| crystal | symmetry | system | functional | remark | highest zone-center phonon frequency [cm⁻¹] | observed |
|---|---|---|---|---|---|---|
| ordered Si0.5Ge0.5 | No. 194 | uniaxial [11-20] strain of -2.4% | PBEsol | without LO-TO splitting | 475 | Si0.5Ge0.5 (diamond-type random alloy, Fd-3m): highest zone-centre phonon 490 cm⁻¹ (film, 300 K, Raman scattering) |
| ordered Cd0.5Hg0.5S0.5Se0.5 | No. 156 | - | MACE-MPA-0 (machine-learned potential) | without LO-TO splitting | 236 | - |
| VTa2CN2 | P3m1 | - | PET-MAD-S 1.6 (machine-learned potential) | without LO-TO splitting | 719 | - |
| Cd2STe | P3m1 | +1% biaxial strain in the (0001) plane | r2SCAN | without LO-TO splitting | 253 | - |
| 1T-TiSe2 | No. 164 | at a pressure of 2 GPa | PBE+D3(BJ) | without LO-TO splitting | 326 | - |
| In3I2Br | No. 187 | - | PET-OMAD-S (machine-learned potential) | without LO-TO splitting | 107 | - |
| tetragonal GeO2 | - | applied [100]–[001] shear of +6.75% | PBE | without LO-TO splitting | 791 | unstrained GeO2 (rutile-type, P42/mnm): highest zone-centre phonon 873 cm⁻¹ (300 K, micro-Raman spectroscopy) |
| InTaO4 | No. 65 | - | PBE | without LO-TO splitting | 771 | InTaO4 (P2/c): highest zone-centre phonon 829 cm⁻¹ (powder, Raman scattering) |
| Cu2In2S3Se | C2 | -0.5% uniaxial strain along [010] | PET-OMAD-S+D3(BJ) (machine-learned potential) | without LO-TO splitting | 325 | - |
| BAlAsSb | No. 160 | - | SevenNet-l3i5 (machine-learned potential) | without LO-TO splitting | 574 | - |
| CaTiNP | R3m | - | PET-OMAD-S (machine-learned potential) | without LO-TO splitting | 484 | - |
| MoSiC2 | P63mc | +2% biaxial strain in the (0001) plane, other dimensions held | MACE-MPA-0 (machine-learned potential) | without LO-TO splitting | 633 | - |